First-principles data

In the lab, bulk BaS2Sn (monoclinic, P21/c) shows a band gap of 2.4 eV. The (010) surface plane of BaS2Sn in P21/c, #14 (12.0 Å thick layer) was studied in HSE06@PBE, where its computed VBM–CBM gap equals 2.4 eV. ordered Ta0.5Nb0.5C in P-6m2, #187 was studied in LAK, where its computed VBM–CBM gap equals 0.0 eV. Measurements on SnSSe (alloy, P-3m1) find a band gap of 1.59 eV (nanostructure, diffuse reflectance). A sheet of SnSSe in P3m1 (2 layers) was studied in PBE+D3(BJ), where its computed VBM–CBM gap equals 0.8 eV. Within GGA-PBEsol, the (010) surface plane of ordered Hf0.5Ti0.5S2 in Pc, #7 (18.6 Å thick layer) is found to have a computed VBM–CBM gap of 0.6 eV. The (010) surface of GaAlN2 in Cm (7.9 Å film) was studied in HSE06@PBE, where its computed VBM–CBM gap equals 3.4 eV. Within GGA-PBE, the (001) surface of FeSiO3 in C2/c (7.5 Å film) (remark: doubtful: the gap is so narrow that the bands may be crossed or inverted) is found to have a computed VBM–CBM gap of 0.0 eV. The (110) surface of AlTaO4 in I41md (4.6 Å film) was studied in HSE06@PBE, where its computed VBM–CBM gap equals 5.7 eV. As measured, O3SrTi (Pm-3m) has a band gap of 3.2 eV (298 K). Within GW (G0W0 from PBE), tausonite (O3SrTi) is found to have a computed VBM–CBM gap of 3.3 eV. As measured, bulk Sn (Fd-3m) has a band gap of 0 eV (at an unstated temperature). The (001) surface plane of α-Sn in Fd-3m, #227 (5.0-Å-thick slab passivated with hydrogen) was studied in LDA, where its computed VBM–CBM gap equals 1.5 eV. The (100) surface of HfSnO4 in Cmmm (10.2 Å film) was studied in HSE06@PBE, where its computed VBM–CBM gap equals 2.8 eV. The (11-20) surface plane of In3NP2 in P3m1, #156 (3.9 Å thick layer) was studied in r2SCAN+D4, where its computed VBM–CBM gap equals 1.9 eV. Measurements on bulk As2Cu2Sr (I4/mmm) find a band gap of 0 eV (metallic, no gap). The (101) surface plane of As2Cu2Sr in I4/mmm, #139 (11.6 Å thick layer) was studied in RPBE, where its computed VBM–CBM gap equals 0.0 eV. An ultrathin sheet of NiPtSe2 in R3m, #160 (2-layer) was studied in LDA, where its computed VBM–CBM gap equals 0.0 eV. Within GGA-PBE, GaAl2As3 in I-4m2 is found to have a computed VBM–CBM gap of 1.3 eV. Measurements on bulk Cu2GeSe3 (Cc) find a band gap of 0.81 eV (300 K, optical absorption edge). The (010) surface plane of Cu2GeSe3 in Cc, #9 (17.6 Å thick layer) was studied in LDA (remark: doubtful: the gap is so narrow that the bands may be crossed or inverted), where its computed VBM–CBM gap equals 0.0 eV. Experiment gives bulk HgSe (F-43m) a band gap of 0.0 eV (zero-gap material). Within r²SCAN, the (10-10) surface plane of cinnabar-type HgSe (13.5 Å thick layer) is found to have a computed VBM–CBM gap of 1.3 eV. Measurements on S2W (single layer 1H, P63/mmc) find a band gap of 2.4 eV (monolayer, film). Within HSE06@PBE, an ultrathin sheet of S2W in P63/mmc, #194 (2-layer) is found to have a computed VBM–CBM gap of 1.9 eV. As measured, bulk Ga2S3 (Cc) has a band gap of 3.2 eV. Within HSE06@PBE, the (010) surface plane of monoclinic Ga2S3 (6.4 Å thick layer) is found to have a computed VBM–CBM gap of 3.1 eV. Within optB88-vdW, AlAs2Ga2Sb in P3m1, #156 is found to have a computed VBM–CBM gap of 0.0 eV. An ultrathin sheet of ordered Bi2S1.5Se1.5 in Pm, #6 (2-layer) was studied in r2SCAN+rVV10, where its computed VBM–CBM gap equals 1.3 eV. As measured, bulk ZrO2 (P21/c) has a band gap of 5.5 eV. Within r2SCAN+rVV10, the (100) surface of ZrO2 in Pca21 (10.5 Å film) (remark: doubtful: the cells may differ in a second way, such as a distortion that only some of them made, so their differences needn't come from the stated change) is found to have a computed VBM–CBM gap of 4.0 eV. Pb3Cd2Se5 in C2/m was studied in HSEsol, where its computed VBM–CBM gap equals 1.0 eV. Within HSEsol, the (11-20) surface of GaAlNP in R3m (7.1 Å film) is found to have a computed VBM–CBM gap of 1.8 eV. Within AM05, a thin film exposing the (11-20) face of ordered Hf0.5Zr0.5 (t ≈ 10 Å, outermost Hf atoms replaced with Mg) is found to have a computed VBM–CBM gap of 0.0 eV.